Calculated properties

[SevenNet-0 (machine-learned potential)] rutile zinc difluoride: cell volume per atom = 12 Å3/atom; vs experiment: volume 11.56 Å³/atom (diffraction)
[PET-OMAD-S (machine-learned potential)] RuCo3PdSi10 (Cm), at 12 GPa: cell volume per atom = 13 Å3/atom
[GGA-PBEsol] W2ZnCdO8 (P2), under biaxial strain of -1.5% in the (100) plane: cell volume per atom = 12 Å3/atom
[SevenNet-l3i5+D3(BJ) (machine-learned potential)] bismuth antimonate (BiSbO4) (Cmmm): cell volume per atom = 14 Å3/atom; vs experiment: BiSbO4 (C2/c): volume 12.86 Å³/atom (293 K, diffraction)
[PBE+U] EuSmB12 (Fm-3m): cell volume per atom = 10 Å3/atom
[GGA-PBEsol] TaNbO5 (Pm), +2% uniaxial strain along [100]: cell volume per atom = 14 Å3/atom
[MACE-MPA-0 (machine-learned potential)] In2CO (P-6m2): cell volume per atom = 16 Å3/atom
[GGA-PBE] rock-salt silver(I) chloride, under biaxial strain of -3% in the (110) plane: cell volume per atom = 22 Å3/atom; vs experiment: unstrained AgCl (Fm-3m): volume 21.33 Å³/atom (diffraction)
[PET-MAD-S 1.6 (machine-learned potential)] Hf3SiO8 (P2/m), pressure: 3 GPa: cell volume per atom = 11 Å3/atom
[MACE-MPA-0+D3(BJ) (machine-learned potential)] TiZrBa2O6 (P4/mmm): cell volume per atom = 14 Å3/atom
[GGA-PBEsol] Ca (Im-3m): cell volume per atom = 40 Å3/atom; vs experiment: Ca (Fm-3m): volume 43.63 Å³/atom (299 K, diffraction)
[MACE-MPA-0 (machine-learned potential)] NiCu2O4 (Imma) (remark: doubtful: it relaxed to a cell whose proportions differ from the given one's by over 8%): cell volume per atom = 10 Å3/atom